paraelectric LiNbO3, at 1.5 GPa
functional: PET-OMat-S (machine-learned potential)
atomic volume: 10.9 Å³ per atom
expt.: LiNbO3 (R-3c) at ambient pressure: volume = 10.29 Å³/atom (diffraction)

PtReS4 (P2/m), at 4 GPa
functional: rev-vdW-DF2
longest Re bond length in the first coordination shell: 2.389 Å
ΔV/V: -6.403 %

RbMg2AsSe (I-4m2), constrained to the RbCd2AsSe lattice
functional: PBE
remark: doubtful
hole eff. mass (directional harmonic avg.): 1.054 m₀

Pb2TiTaO6 (P4/mmm)
functional: r2SCAN
density of states within about 0.2 eV of the Fermi energy: 0.272 states/eV per atom

magnesium cobalt oxide MgCo7O8 (P3m1)
functional: rigid-ion Morse (force field)
remark: not the ground state
atomic volume: 12.0 Å³ per atom

bct Sn (I4/mmm), -1.2% (110) biaxial strain
functional: LDA
remark: doubtful
strain energy: 1.664 meV atom⁻¹

Al3Co (Imm2)
functional: PBEsol
computed band gap: 0.00 eV

MnFePtNi intermetallic (Pmmm), uniaxial strain ∥ [100]: +1.6%
functional: PBE
density of states within about 0.2 eV of the Fermi energy: 1.112 states/eV per atom
spin polarization near E_F: -36.40 %
maximum local spin moment: 3.311 Bohr magnetons
strain energy: 1.463 meV atom⁻¹
σ_uniaxial (tensile > 0): 2.306 GPa

MnInGaO4 (R3m)
functional: PBE
remark: not the ground state
net spin moment: 0.70 Bohr magnetons per atom

mercury aluminum tungsten oxide HgAlW2O8 (C2/c)
functional: PET-MAD-S 1.6 (machine-learned potential)
incompressibility: 82 GPa

Co3NiCu2 intermetallic (Cm), uniaxial strain ∥ [010]: -2%
functional: PBE
a: 13.13 Å
b: 2.454 Å
c-axis lattice parameter: 4.390 Å
ρ: 8.983 g cm⁻³
mean distance to the closest neighbouring atom: 2.430 Å
shortest Co nearest-neighbour distance: 2.407 Å

Sr2ScS3F (I4mm), at 1.5 GPa
functional: PBE
atomic volume: 24.0 Å³ per atom

Gd2RhCuZn2 intermetallic (Pnma)
functional: PBE+U
a: 7.239 Å
b: 4.000 Å
c-axis lattice parameter: 16.17 Å

NiFe (Pmmn), -2% biaxial strain in the (001) plane
functional: PBEsol
remark: doubtful
strain energy: 10.15 meV atom⁻¹

cobalt titanium oxide CoTi2O4 (Fd-3m)
functional: r2SCAN
ρ: 4.799 g cm⁻³
mean distance to the closest neighbouring atom: 1.983 Å
a: 8.459 Å
mean Ti-site bond distance (CN = 6): 2.044 Å

Na3Cl2Br (I4/mmm), +3% (110) biaxial strain
functional: SevenNet-0 (machine-learned potential)
lowest Γ-point phonon frequency excluding acoustic modes (imaginary reported as negative): 54.15 cm-1